Calculated properties

OsGaOCl4 (C2/m) / r2SCAN+rVV10 / volume per atom: 20 Å³ per atom
InGaS2Se (Cm), ε_biax = +2.25% in the (001) plane / HSE06 / lattice parameter a: 13.48 angstrom / lattice parameter b: 3.920 angstrom / lattice constant c: 5.512 angstrom / volumetric mass density: 4.133 g/cm³ / average nearest-neighbor distance ⟨d_NN⟩: 2.374 angstrom / minimum distance from S to its nearest neighbors: 2.328 angstrom
PdNi2AgCu2 (Cmmm) / r²SCAN / formation energy: 0.4 eV atom⁻¹
orthorhombic ZnSiN2 (Pna21), +5.4% shear strain between [001] and [100] / PBEsol / calculated VBM–CBM gap: 3.3 eV
Ga5PAs4 (Imm2) / HSE06 / calculated VBM–CBM gap: 1.6 eV [experiment: Ga5PAs4 (alloy, F-43m): band gap = 1.62 eV (300 K)]
Mn2CoIn (P4mm) / AM05 (remark: doubtful) / volume per atom: 13 Å³ per atom
Ga2AlNP2 (Imm2), P = 4 GPa / PBEsol (remark: without LO-TO splitting) / highest Γ-point phonon frequency: 570 cm⁻¹
InAl4P3As2 (R3m), P = 3 GPa / DD-r2SCANH / calculated lowest direct band-gap energy E_dir: 3.018 eV
SrVF6 (R-3m) / LDA+U / largest local magnetic moment (spin contribution): 0.936 μB
InGa5Sb6 (R3), ε_biax = -2% in the (0001) plane / PBEsol / strain energy per atom: 8.837 meV atom⁻¹ / mean in-plane stress σ_∥ (positive = tensile): -2.479 GPa
Ta6NiPt (Pm-3) / MS1 / volume per atom: 16 Å³ per atom
HfAg2 (P4/nmm) / r²SCAN / volume per atom: 19 Å³ per atom
Zn3Al (Cmmm) / PBEsol / mean Fermi velocity ⟨v_F⟩: 13.68 10⁵ m/s / direction-averaged ω_p: 10.88 eV / ρ_0λ averaged over transport directions: 6.381 10⁻¹⁶ Ω m²
Fr2KYBr6 (Fm-3m) / PBEsol / Poisson's ratio from the Hill-averaged bulk and shear moduli: 0.356
Y3Fe2Cd (P4/mmm) / LDA / DOS near E_F (about ±0.2 eV): 1.408 states/eV per atom / near-E_F spin polarization: -48.88 % / largest local magnetic moment (spin contribution): 0.979 μB
B3 MgSe, ε_biax = +1.2% in the (001) plane / PET-OMAD-S (machine-learned potential) / average lattice thermal conductivity at 300 K: 12.65 W/(m K) / κ_ph(300 K) perpendicular to the c axis: 12.73 W/(m K) / c-axis component of the lattice thermal conductivity tensor at 300 K: 12.47 W/(m K) / Tr(κ_L)/3 at 300 K with zero isotopic mass variance: 13.30 W/(m K)
Pb2Cl5F (I4mm) / HSE06 / volume per atom: 35 Å³ per atom
Sr2TeI2 (P-3m1), +1% biaxial strain in the (0001) plane / B1WC / calculated VBM–CBM gap: 3.7 eV
K2SeI4 (I4/mmm), strained +1.12% in shear between [001] and [110] / PBEsol (remark: without LO-TO splitting) / highest Γ-point phonon frequency: 156 cm⁻¹
Sr2CaAlN3 (P4/mmm) / HSE06 / calculated VBM–CBM gap: 0.0 eV
BiSbTe2Cl2 (Pm) / HSE06+D3 / volumetric mass density: 5.571 g/cm³ / average nearest-neighbor distance ⟨d_NN⟩: 2.872 angstrom / lattice parameter a: 6.412 angstrom / lattice parameter b: 4.192 angstrom / lattice constant c: 7.284 angstrom / β angle of the conventional unit cell: 90.11 deg
Cu2O (Pn-3m), strained +1.5% in shear between [110] and [001] / HSE06 / average nearest-neighbor distance ⟨d_NN⟩: 1.853 angstrom / minimum distance from Cu to its nearest neighbors: 1.852 angstrom / longest Cu bond length in the first coordination shell: 1.855 angstrom
La2CuZnAl6 (P4mm) / PBEsol (remark: without LO-TO splitting) / highest Γ-point phonon frequency: 347 cm⁻¹
PdAuIn2 (P-3m1) / HSE12 / incompressibility: 90 GPa